First-principles data

## Ca2NCl (space group R-3m), +4.5% shear strain between [1-100] and [11-20]
GGA-PBEsol results
static dielectric constant: 14

## Na<sub>3</sub>SbTe<sub>4</sub> (space group #217)
GGA-PBEsol results
volume: 31 Å³/atom

## C<sub>2</sub>H<sub>4</sub>N<sub>2</sub>Se<sub>2</sub> (space group #14), 1 GPa
HSE06+D3 results
longest distance from H to its first shell of neighbours: 1.086 Å
change in volume: -8.518 %

## TiMn<sub>4</sub>Al (space group #216), -1.5% equibiaxial strain in (111)
rSCAN results
volume: 12 Å³/atom

## Sn<sub>2</sub>As<sub>2</sub>Se<sub>5</sub> (space group #164)
r2SCAN+D3(BJ) results
calculated smallest direct gap: 0.374 eV

## 10H-ZnS (space group P63mc)
HSE results
calculated band gap: 3.3 eV
experiment: ZnS (phase not stated): band gap 3.6 eV (bulk)

## CrNbF6 (space group P4/mmm), spins ferromagnetic
r²SCAN results
lattice constant a: 4.005 Å
lattice constant c: 7.929 Å
density: 3.380 g/cm³
mean distance to the nearest neighbour: 1.980 Å

## CsK2TlCl4 (space group P2/m)
LDA results
calculated band gap: 3.7 eV

## Ga<sub>3</sub>TiSn<sub>2</sub>N<sub>2</sub> (space group #156)
GGA-PBEsol results
density of states within about 0.2 eV of the Fermi level: 0.343 states/eV per atom

## Zr<sub>2</sub>Ta<sub>3</sub>NbN<sub>2</sub> (space group #99), -0.8% equibiaxial strain in (001)
r²SCAN results
lattice constant a: 3.295 Å
lattice constant c: 11.24 Å
density: 11.52 g/cm³
mean distance to the nearest neighbour: 2.310 Å
shortest distance from Nb to its first shell of neighbours: 2.802 Å
longest distance from Nb to its first shell of neighbours: 2.853 Å

## ScAgCu<sub>2</sub>F<sub>8</sub> (space group #82), +2.4% equibiaxial strain in (001)
r2SCAN+D3(BJ)-ATM results
volume: 12 Å³/atom

## CaGe<sub>4</sub>O<sub>9</sub> (space group #5)
evGW0@r2SCAN results
calculated band gap: 6.0 eV

## MgNi<sub>4</sub>Ga<sub>3</sub> (space group #166), 8 GPa
r²SCAN results
calculated band gap: 0.0 eV

## Ti2S3Te (space group P3m1), at 2 GPa
r2SCAN+D3(BJ) results
volume: 20 Å³/atom

## InB<sub>3</sub>N<sub>2</sub>P<sub>2</sub> (space group #25)
rev-vdW-DF2 results
volume: 14 Å³/atom

## RhSn<sub>2</sub> (space group #64), +1% uniaxial strain parallel to [100]
r²SCAN results
lattice constant a: 12.43 Å
lattice constant b: 6.313 Å
lattice constant c: 6.301 Å
density: 9.143 g/cm³
mean distance to the nearest neighbour: 2.764 Å
shortest distance from Rh to its first shell of neighbours: 2.759 Å
experiment: unstrained RhSn2 (CoGe2 type): density 9.39 g/cm³ (low-temperature form)

## Ti<sub>3</sub>Pb (space group #63)
r²SCAN results
formation energy: -0.1 eV/atom

## C6H21BN3P (space group Cc)
rVV10 results
volume: 8 Å³/atom
experiment: volume 8.66 Å³/atom (158 K, diffraction)

## CsInBiH (space group P3m1)
r2SCAN+rVV10 results
lattice constant a: 4.785 Å
lattice constant c: 6.588 Å
density: 5.817 g/cm³
mean distance to the nearest neighbour: 2.376 Å

## MnB<sub>4</sub> (space group #71)
TM results
remark: doubtful: it includes the strain energy of another functional's geometry
formation energy: -0.3 eV/atom

## MnZn<sub>2</sub>InN (space group #123)
HSE results
density of states within about 0.2 eV of the Fermi level: 0.274 states/eV per atom
spin polarisation near the Fermi level: 8.37 %
largest spin moment on one atom: 3.996 μB

## Ru<sub>3</sub>Ir<sub>2</sub>PdNi<sub>6</sub> (space group #25), using the Fe<sub>3</sub>Ir<sub>2</sub>PdNi<sub>6</sub> cell parameters
HSE results
density of states within about 0.4 eV of the Fermi level: 0.923 states/eV per atom

## K<sub>2</sub>Mg<sub>2</sub>SbBi (space group #99)
DD-PBE0 results
calculated band gap: 1.3 eV

## ordered GeS<sub>0.5</sub>Se<sub>0.5</sub> (space group #123)
PET-OMAD-S (machine-learned potential) results
lowest optical phonon at the zone centre (negative if imaginary): -117.7 cm⁻¹